DFT results

Compound  Symmetry  Functional  Remark  Result  measured
Sc₃SiSe₂  C2/c, No. 15  PBEsol  -  room-temperature resistivity 19.8 μΩ-cm  -
AgGaTe₂ (101)  I-42d, No. 122  r²SCAN  -  surface energy σ 0.31 J/m2  -
Al₂SiTe  I-42d, No. 122  derived from AMSET without the carriers' screening of phonons (r2SCAN's bands fitted to HSE06's, with spin-orbit coupling), and from the phonons' Boltzmann equation (r2SCAN+rVV10)  -  peak n-type ZT at 900 K with the lattice thermal conductivity scaled from 300 K 0.501  -
Hg₂SnS₄  I-42m, No. 121  r2SCAN+rVV10  -  total magnetic moment per atom 0.00 Bohr magnetons per atom  -
NaGaP  C2/m  r²SCAN  -  cell volume per atom 21.3 Å³ per atom  -
Al3CrO6  R3  r2SCAN+U  without scattering by spins  BTE-calculated LTC along the a axis at 300 K using r2SCAN+U 28.56 W/m-K; lattice thermal conductivity along the b axis at 300 K (BTE, r2SCAN+U) 28.56 W/m-K; κ_L along c at 300 K (r2SCAN+U, phonon BTE) 29.87 W/m-K; largest eigenvalue of κ_lat (r2SCAN+U, phonon BTE, T = 300 K) 29.87 W/m-K; orientation-averaged κ_ph at 300 K with all elements monoisotopic (Boltzmann transport, r2SCAN with a Hubbard U correction) 29.10 W/m-K  -
ordered Hf₀.₁₂₅Zr₀.₈₇₅  P-6m2, No. 187  linear response in r2SCAN  -  total EPC strength 0.50  -
Y₂Co₂I  P6₃/mmc, No. 194  r²SCAN  -  ρ_calc 5.98 g/cc; energy above the convex hull of competing phases -23 meV/atom; atomisation energy per atom 4.37 eV per atom; Fermi-level density of states 0.36 per eV per atom  -
SrTaF7  P21/m  r2SCAN0  -  theoretical electronic band gap 9.23 eV  -
PrScS₃  Pnma, No. 62  r2SCAN+rVV10  -  incompressibility 83 GPa  -
K₂Ti₁₂O₂₅  P1, No. 1  HSE06  -  enthalpy of formation -3.12 eV per atom  -
ordered Mg₀.₅Cd₀.₅Br₂  R-3m, No. 166  r2SCAN+rVV10  -  cell volume per atom 27.7 Å³ per atom  -
FeSi4P4  P1  HSE06  -  theoretical smallest direct band-gap energy E_g,dir 2.10 eV  smallest direct gap 1.29 eV (powder, diffuse reflectance)
ScInTe3  Cmc21  r2SCAN+rVV10  -  electron density-of-states effective mass 2.21 mₑ; hole density-of-states effective mass 0.64 mₑ; minimum CB to CB+1 separation ΔE_min around the CBM 0.00 eV; electron effective mass in the lightest direction 0.22 mₑ; energy of the lowest opposite-spin conduction state above the conduction band minimum 0.00 eV; interband spacing to the next-higher band at the electron band edge 0.00 eV  -
MnNi₄Al₃  Im-3m, No. 229  r²SCAN  -  ρ_calc 6.50 g/cc; energy above the convex hull of competing phases 22 meV/atom; atomisation energy per atom 4.64 eV per atom; Fermi-level density of states 0.37 per eV per atom  -
CuHg₂AlTe₄  I-4, No. 82  r2SCAN+rVV10  -  total magnetic moment per atom 0.00 Bohr magnetons per atom  -